First-principles data

| Formula | Symmetry | System | expt. | Method | Remark | Result |
|---|---|---|---|---|---|---|
| orthorhombic In4S4TeSe | Imm2 | +1.5% shear deformation between [010] and [001] | - | TPSSh | - | computed energy gap 2.35 eV |
| Hg2AsI2 | P-1 | at 2 GPa | - | M05 | - | computed energy gap 2.71 eV |
| MoRu3 | I4/mmm | - | - | PBEsol | - | intrinsic resistivity at 300 K 13.0 μΩ-cm |
| monoclinic ZrTiV2N2 (zirconium titanium vanadium nitride) | Pm | - | - | PBEsol | - | intrinsic resistivity at 300 K 62.2 μΩ-cm |
| trigonal In6P2AsSb3 | P3m1 | - | - | PBEsol | - | second-order elastic constant C44 20.75 GPa; Poisson's ratio (Voigt–Reuss–Hill average) 0.294; theoretical Vickers hardness (Hv, empirical model) 3.633 GPa; longitudinal sound speed in the polycrystalline material 3.894 km/s; isotropic aggregate VS 2.104 km/s; Debye temperature ΘD from the average sound velocity 224.2 K |
| trigonal SrNiSeO6 | P312 | pressurized to 6 GPa | - | r2SCAN | - | mean atomic volume 11.7 Å³/atom |
| monoclinic NbAsP | C2/m | - | - | PET-OMAD-S (machine-learned potential) | - | ΔHf -0.67 eV/atom |
| trigonal CdZn3Se2Te2 | P3m1 | - | - | PET-MAD-S 1.6 (machine-learned potential) | without LO-TO splitting | top zone-centre optical mode 223 cm-1 |
| orthorhombic ZrTa2C (zirconium tantalum carbide) | Cmmm | biaxial ε∥ = +2%, (001) plane | - | r2SCAN | - | mean atomic volume 16.8 Å³/atom |
| triclinic Mn3V2O8 (manganese vanadium oxide) | P-1 | lattice parameters set to Zn3V2O8 values | - | PBEsol+DMFT | - | max. long-lived d moment (PM state) 4.765 μ_B; instantaneous d-shell moment (maximum over sites) 4.790 μ_B |
| triclinic Hf2TiSe3S3 | P1 | - | - | HSE03 | - | orientationally averaged effective hole mass (harmonic average) 0.294 m_0 |
| trigonal intermetallic Cd3Ga2 | P-3m1 | - | - | LDA | - | lowest zone-centre optic mode frequency (negative when imaginary) 59.41 cm-1 |
| ScRhZnCd3 | R3m | - | - | SCAN | doubtful: it includes the strain energy of another functional's geometry | ΔHf -0.23 eV/atom |
| InGeSb | R-3m | - | - | r²SCAN+SOC | - | computed energy gap 0.00 eV |
| Ti2InZn | P4/mmm | - | - | rVV10 | - | near-Fermi-level density of states (DOS, window half-width ≈ 0.2 eV) 1.140 states/eV per atom; average vF 2.268 10⁵ m/s |
| tetragonal TaTe4 (tantalum telluride) | P4/mcc | +1.12% shear deformation between [110] and [001] | - | r²SCAN+D3(BJ)-ATM | - | strain energy 0.132 meV per atom; shear stress component 0.142 GPa |
| MgCd2S2Te | P3m1 | at 3 GPa | - | evGW@r²SCAN | - | computed smallest direct gap 1.404 eV |
| PtCo3 | Pm-3m | - | - | WC | - | lowest zone-centre optic mode frequency (negative when imaginary) 142.1 cm-1 |
| Heusler MgNi2In | Fm-3m | - | - | LDA | - | ΔHf -0.25 eV/atom |
| rhombohedral GaS (gallium sulfide) | R-3m | +0.75% shear deformation between [11-20] and [0001] | - | HSE06+D3 | - | lowest zone-centre optic mode frequency (negative when imaginary) 74.62 cm-1 |
| Ag2GeTe2O | Cmc21 | - | - | r2SCAN | - | lowest zone-centre optic mode frequency (negative when imaginary) 23.30 cm-1 |
| skippenite (Bi2Se2Te) | - | biaxial ε∥ = -0.75%, (0001) plane | unstrained Bi2Se2Te (rhombohedral tetradymite-type, R-3m): highest zone-centre phonon 159 cm⁻¹ (300 K, polarised micro-Raman) | r²SCAN+D3(BJ) | without LO-TO splitting | top zone-centre optical mode 175 cm-1 |
| orthorhombic Zr2NiP (zirconium nickel phosphide) | Amm2 | - | - | HSE06 | - | computed energy gap 0.00 eV |
| cubic La3AlO (lanthanum aluminum oxide) | Pm-3m | +1.12% shear deformation between [110] and [001] | - | optB88-vdW | - | near-Fermi-level density of states (DOS, window half-width ≈ 0.2 eV) 0.525 states/eV per atom; strain energy 0.339 meV per atom; shear stress component 0.375 GPa |
| cubic intermetallic ZrAgIn | F-43m | - | - | WC | - | mean atomic volume 22.2 Å³/atom |
| Cd2SnSe4 | I-42m | - | - | PBEsol | - | ΔHf -0.45 eV/atom |
| orthorhombic Ca8N2Bi2TeSe | Amm2 | - | - | BEEF-vdW | - | mean atomic volume 26.8 Å³/atom |
| rhombohedral In4Se3S | R3m | - | - | MS1 | - | conduction-band effective mass 0.13 m_0 |
| trigonal In3As2Sb | P31m | - | - | r2SCAN | - | lowest zone-centre optic mode frequency (negative when imaginary) 37.76 cm-1; direction-averaged lattice contribution to the thermal conductivity at room temperature 11.74 W m-1 K-1; lattice contribution to the thermal conductivity normal to the c axis at room temperature 11.62 W m-1 K-1; c-axis component of the lattice thermal conductivity tensor at room temperature 11.99 W m-1 K-1; κl,avg (300 K, no isotope scattering) 11.77 W m-1 K-1 |
| orthorhombic intermetallic Cr2Mn | Cmcm | - | - | r²SCAN+rVV10 | - | mean atomic volume 11.0 Å³/atom |
| monoclinic Lu3AgO6 (lutetium silver oxide) | P2/m | - | - | PBEsol | - | mean atomic volume 12.7 Å³/atom |
| tetragonal intermetallic Hf2Al | I4/mcm | - | - | r²SCAN+rVV10 | - | near-Fermi-level density of states (DOS, window half-width ≈ 0.4 eV) 0.968 states/eV per atom |